Computed values

At the PBEsol+DMFT level, NiRe2O8 [P-3m1] (+2% biaxial strain in the (0001) plane) shows a largest long-lived d-shell local moment in the paramagnetic state of 1.826 μB and a maximum short-time (τ = 0) d-shell moment of 1.886 μB.
At the r2SCAN meta-GGA level, Cs3RbPd2Te4 [C2] (at 2 GPa) (remark: without LO-TO splitting) shows a highest optical phonon frequency at Γ of 202 cm^-1.
According to GGA-PBEsol, PdNiP [P-62m] (on the lattice of FeNiP) has a density of states within about 0.2 eV of the Fermi energy of 0.482 states/eV per atom.
According to vdW-DF3-opt1, InN [F-43m] (+1.2% biaxial strain in the (001) plane) has an elastic strain energy of 1.574 meV atom⁻¹ and an avg. in-plane stress (+ = tension) of 1.460 GPa.
According to HSE06+D3, SbF3 [Cmcm] has a calculated minimum direct energy gap of 5.167 eV.
According to r2SCAN meta-GGA, Mg2Hg2Se3Te [R3m] (+1% biaxial strain in the (11-20) plane) (remark: without LO-TO splitting) has a highest optical phonon frequency at Γ of 308 cm^-1.
At the vdW-DF2 level, CsRbAlGaS4 [C2] shows a formation enthalpy of -1.38 eV/atom.
According to mBEEF, PtCu2Al2 [Cm] has a cell volume per atom of 13.1 Å³ per atom.
At the HSE12 level, TiNbZn2 [P4/mmm] (+2% uniaxial strain along [100]) shows a lowest zone-center optical phonon frequency (negative if imaginary) of 159.6 cm^-1.
According to r2SCAN meta-GGA, Pt4Si3Ge [Pm] (-3% uniaxial strain along [001], other dimensions held) (remark: without LO-TO splitting) has a highest optical phonon frequency at Γ of 418 cm^-1.
According to MACE-MPA-0 (machine-learned potential), InAl3P3Sb [P3m1] has a lowest zone-center optical phonon frequency (negative if imaginary) of 50.57 cm^-1.
According to GGA-PBEsol, Zr3NbN4 [Pmm2] has an electron-phonon coupling strength λ of 0.426 and an electronic MFP λe (T = 300 K) of 6.402 nm.
According to DFT-LDA, ε-InSe [P-6m2] (+1.12% shear strain between [1-100] and [0001]) (remark: without LO-TO splitting) has a highest optical phonon frequency at Γ of 231 cm^-1. Experimentally, unstrained InSe (P-6m2) has a highest zone-centre phonon of 226 cm⁻¹ (Raman scattering).
According to PET-OMAD-S+D3(BJ) (machine-learned potential), LiAgGa2Te4 [I-42m] has a B0 of 42 GPa.
According to HSE06 hybrid DFT, Pt2CuZn [Pmm2] (remark: doubtful: it includes the strain energy of another functional's geometry) has a formation enthalpy of -0.38 eV/atom.
According to MS1, NaBe4P3 [R-3m] has a formation enthalpy of -0.42 eV/atom.
According to r2SCAN meta-GGA, ScTaO4 [I-4m2] (-0.75% uniaxial strain along [001]) has a lowest zone-center optical phonon frequency (negative if imaginary) of 104.3 cm^-1, a lattice thermal conductivity at room temperature, averaged over x, y and z of 14.09 W/m·K, a basal-plane (⊥ c) lattice thermal conductivity at room temperature of 18.77 W/m·K, a lattice thermal conductivity in the c direction at room temperature of 4.705 W/m·K and a lattice thermal conductivity (κxx + κyy + κzz)/3 at room temperature with one isotope per element of 14.09 W/m·K.
At the PBEsol+D3(BJ)-ATM level, Cs2SnCl4I2 [I4/mmm] (remark: doubtful) shows an average high-frequency dielectric constant of 4.174 and a static refractive index n(0) averaged over directions of 2.043.
According to r2SCAN meta-GGA, V3Mo2Pd [P4/mmm] has a mass density of 8.703 g/cm³, an avg. NN distance rNN of 2.617 Å, a lattice parameter a of 3.079 Å, a c of 9.077 Å and an average nearest-neighbor distance at the 14-coordinate V site of 2.828 Å.
According to GW (G₀W₀@PBE), La2CuBiS5 [Ima2] has a calculated minimum direct energy gap of 2.348 eV.
According to r2SCAN meta-GGA, TlPd5As [P4/mmm] (on the lattice of CdPd5As) (remark: without LO-TO splitting) has a highest optical phonon frequency at Γ of 239 cm^-1.
At the r2SCAN meta-GGA level, Cd2STe [R-3m] (remark: without LO-TO splitting) shows a highest optical phonon frequency at Γ of 240 cm^-1.
According to WC, Ti3NbNi2 [P4/mmm] has a density of states within about 0.2 eV of the Fermi energy of 1.280 states/eV per atom.
According to PBEsol+SOC, Sr2Mn2OSe2F2 [I4/mmm] (at 12 GPa) has a max. atomic spin moment ms of 3.832 μB and a largest absolute orbital contribution to an atom's magnetic moment of 0.011 μB.
According to optB88-vdW, Cs2Li3H5 [C2/m] has a conduction-band effective mass of 0.79 m_e.
According to r2SCAN meta-GGA, CoPt2Ni [P2/m] (-1.2% biaxial strain in the (001) plane) has a cell volume per atom of 13.2 Å³ per atom.
According to PBEsol+SOC, TiO3 [P6322] (on the lattice of IrO3) (remark: doubtful: the run may have ended in a false, metastable or unconverged electronic or spin state) has a magnetization M of 0.00 Bohr magnetons per atom.
According to GGA-PBEsol, CaCo2Si2 [I4/mmm] (-2.4% biaxial strain in the (001) plane) (remark: without LO-TO splitting) has a highest optical phonon frequency at Γ of 425 cm^-1.
At the PET-OMat-S (machine-learned potential) level, defect chalcopyrite MnGa2Se4 (-1.2% biaxial strain in the (001) plane) shows a lowest zone-center optical phonon frequency (negative if imaginary) of 69.18 cm^-1.
At the PET-OMat-S (machine-learned potential) level, YSc2GaN4 [Cmmm] (-1.6% biaxial strain in the (001) plane) shows a lowest zone-center optical phonon frequency (negative if imaginary) of 80.80 cm^-1.
According to HSE06 hybrid DFT, Sc2SiGe [Amm2] (+1.12% shear strain between [010] and [001]) (remark: without LO-TO splitting) has a highest optical phonon frequency at Γ of 339 cm^-1.
According to rVV10, Y4O4I3Br [Cm] has a formation enthalpy of -3.05 eV/atom.